Calculated properties

We ran HSE06 on ScCrTeO6 in P321 and found that its calculated energy band gap is 4.2 eV. We ran HSE06 on CaNb2O6 (calcium metaniobate) in Pbcn and found that its calculated energy band gap is 5.5 eV. When MgHf2C in P63/mmc is calculated with r2SCAN, the calculated energy band gap is 0.0 eV. When LiScO2 (lithium scandium oxide) in I4_1/amd is calculated with HSE06, the calculated energy band gap is 5.8 eV. When BaPt2P3 in P21/c is calculated with HSE06, the calculated energy band gap is 0.5 eV. When Rb2GeS3 in C2/m is calculated with r2SCAN, the calculated energy band gap is 2.7 eV. When HfPdH in Cmcm is calculated with r2SCAN, the calculated energy band gap is 0.0 eV. Experimentally, Cs3Sb2I9 (layered perovskite, P-3m1) has a band gap of 2.05 eV. We ran HSE06 on Cs3Sb2I9 (caesium antimony iodide) in P6_3/mmc and found that its calculated energy band gap is 2.3 eV. We ran HSE06 on SiF4 (silicon(IV) fluoride) in I-43m and found that its calculated energy band gap is 10.3 eV. We ran HSE06 on FeC6N2H6S2Cl2 in C2/c and found that its calculated energy band gap is 3.0 eV. When Ca3Cl3P in Pm-3m is calculated with HSE06, the calculated energy band gap is 2.8 eV. Experiment gives B6Ba2MgO12 (R-3) an optical gap of 6.97 eV (single crystal, UV transmission cut-off). We ran HSE06 on B6Ba2MgO12 in R-3 and found that its calculated energy band gap is 7.2 eV. We ran HSE06 on Cr8MnSe16Zn3 in R3m and found that its calculated energy band gap is 1.3 eV. When Ba2O3Sr in P-3m1 is calculated with r2SCAN+rVV10, the calculated energy band gap is 2.7 eV. We ran HSE06 on Ag2GeHgSe3Te in P1 and found that its calculated energy band gap is 0.9 eV. We ran r2SCAN on KSe3Tl in Cmc2_1 and found that its calculated energy band gap is 0.6 eV. We ran r2SCAN+rVV10 on BaCd2Cl6 in P-31m and found that its calculated energy band gap is 4.6 eV. We ran PBEsol on La3Co2Ga3 in C2/m and found that its calculated energy band gap is 0.0 eV. We ran r2SCAN on Zr2TcRh in Fm-3m and found that its calculated energy band gap is 0.0 eV. Experimentally, MgSiP2 (I-42d) has a band gap of 2.34 eV (chalcopyrite, UV-vis-NIR transmittance). We ran HSE06 on chalcopyrite MgSiP2 in I-42d and found that its calculated energy band gap is 2.0 eV. When Al2BaTe4 in P4/nbm is calculated with r2SCAN, the calculated energy band gap is 2.0 eV. When Ag2CdSeSiTe3 in Cm is calculated with HSE06, the calculated energy band gap is 1.1 eV. In the lab, AgInS2 (I-42d) shows a band gap of 1.9 eV (chalcopyrite, direct, at unspecified low temperature, electroreflectance). When tetragonal silver indium disulfide is calculated with HSE06, the calculated energy band gap is 1.5 eV. When As2GaLiNa2 in Cmce is calculated with HSE06, the calculated energy band gap is 1.5 eV. When CdPSb in C2 is calculated with G0W0 with spin-orbit coupling, the calculated energy band gap is 0.7 eV. In the lab, Ta2O5 (phase not stated) shows a band gap of 3.9 eV. When Ta2O5 in Pnma is calculated with an optimally tuned hybrid with spin-orbit coupling, the calculated energy band gap is 5.3 eV. In experiments on LiGaO2 (Pna21), the band gap is 5.2 eV. When α-lithium metagallate is calculated with GW (G0W0 from r2SCAN), the calculated energy band gap is 6.9 eV. In experiments on MgSe (zinc blende, F-43m), the band gap is 4.05 eV (300 K). We ran r2SCAN+rVV10 on rock-salt MgSe in Fm-3m (no spin) and found that its calculated energy band gap is 2.5 eV. We ran HSE06 on Gd3O3Sb in C2/m and found that its calculated energy band gap is 1.1 eV. When β-Y2Si2O7 in C2/m is calculated with r2SCAN+rVV10, the calculated energy band gap is 5.4 eV. We ran r2SCAN on CuN2Ti4 in Cmcm and found that its calculated energy band gap is 0.0 eV. We ran HSE06 on RbCaPO4 in P21/m and found that its calculated energy band gap is 6.8 eV.